Computed values

Within MACE-MPA-0 (machine-learned potential), the lithium thorium nitride Li2ThN2 [P-3, #147] (at 3 GPa) is found to have a mean atomic volume of 12.7 Å3/atom. As measured, Li2ThN2 (P-3) at ambient pressure has a volume of 13.11 Å³/atom (diffraction).
PbSnSSe [R3m, #160] (-2% biaxial strain in the (0001) plane) was studied in DFT (PBEsol), where its mean atomic volume equals 25.4 Å3/atom.
cinnabar HgTe (at 2 GPa) was studied in rev-vdW-DF2, where its mean atomic volume equals 30.1 Å3/atom. In the lab, HgTe (F-43m) at ambient pressure shows a volume of 33.70 Å³/atom (diffraction).
Within DFT (PBE), In2CO [P4/mmm, #123] (-1% biaxial strain in the (001) plane) is found to have a mean atomic volume of 13.6 Å3/atom.
the Fe-Pt-Ni compound FePt2Ni [P4/mmm, #123] (-2.4% uniaxial strain along [001]) was studied in DFT (PBE), where its mean atomic volume equals 13.6 Å3/atom.
DyY2O4Cl [P4/mmm, #123] was studied in DFT (PBE), where its mean atomic volume equals 17.3 Å3/atom.
Si3Ge3N8 [Pm, #6] was studied in MACE-MPA-0 (machine-learned potential), where its mean atomic volume equals 11.6 Å3/atom.
Within SevenNet-0 (machine-learned potential), the ruthenium cobalt nickel silicide RuCoNiSi6 [I4mm, #107] (at 4.5 GPa) is found to have a mean atomic volume of 13.5 Å3/atom.
In4PN3 [P-43m, #215] was studied in revTPSS, where its mean atomic volume equals 18.1 Å3/atom.
the magnesium tantalum niobium oxide MgTaNbO6 [P4_2nm, #102] (+1.5% biaxial strain in the (001) plane) was studied in DFT (PBEsol), where its mean atomic volume equals 11.6 Å3/atom.
Within vdW-DF2, fluorite-type CoSi2 (-1.5% biaxial strain in the (110) plane) is found to have a mean atomic volume of 13.5 Å3/atom. When unstrained CoSi2 (Fm-3m) is measured, the volume is 12.87 Å³/atom (diffraction).
Within PET-MAD-S 1.6 (machine-learned potential), LaRu3Si2 [P6/mmm] is found to have a mean atomic volume of 16.7 Å3/atom. As measured, LaRu3Si2 (P63/m) has a volume of 16.55 Å³/atom (diffraction).
the tantalum niobium tungsten selenide TaNbW2Se8 [Pmm2, #25] (-3.6% biaxial strain in the (010) plane) was studied in PBE+D3(BJ), where its mean atomic volume equals 19.3 Å3/atom.
Within PBE+D3(BJ), the Cu-Bi compound Cu3Bi [Fm-3m, #225] is found to have a mean atomic volume of 15.9 Å3/atom.
Within MACE-MPA-0 (machine-learned potential), the cadmium zinc telluride CdZnTe2 [Pmn2_1, #31] (-1% biaxial strain in the (001) plane) is found to have a mean atomic volume of 32.7 Å3/atom.
zinc blende CdSe [F-43m, #216] (-0.5% uniaxial strain along [110]) was studied in MACE-MPA-0 (machine-learned potential), where its mean atomic volume equals 30.3 Å3/atom. Experimentally, unstrained CdSe (P63mc) has a volume of 28.05 Å³/atom (diffraction).
Within DFT (PBEsol), the Ti-Mo-Co compound TiMoCo6 [P-6m2, #187] is found to have a mean atomic volume of 11.0 Å3/atom.
Within DFT (PBEsol), the scandium indium yttrium nitride Sc2In2YN5 [Imm2, #44] is found to have a mean atomic volume of 12.4 Å3/atom.
Within GFN1-xTB (tight binding), Al4PAs3 [Pmm2, #25] (+2.25% biaxial strain in the (001) plane) is found to have a mean atomic volume of 21.9 Å3/atom.
Within r2SCAN meta-GGA, γ-TiAl [P4/mmm, #123] is found to have a mean atomic volume of 16.1 Å3/atom.
Within PBEsol+D3(BJ), wurtzite CdTe (started as Cmc21) is found to have a mean atomic volume of 33.2 Å3/atom. In the lab, CdTe (F-43m) shows a volume of 34.01 Å³/atom (diffraction).
HgZnSeTe [P3m1] was studied in DFT (PBEsol), where its mean atomic volume equals 28.3 Å3/atom.
Within DFT (PBEsol), NaI [Fm-3m] is found to have a mean atomic volume of 32.7 Å3/atom. Measurements on NaI (Fm-3m) find a volume of 33.90 Å³/atom (diffraction).
Within DFT (PBE), CdB2ZrO6 [R-3, #148] is found to have a mean atomic volume of 11.3 Å3/atom.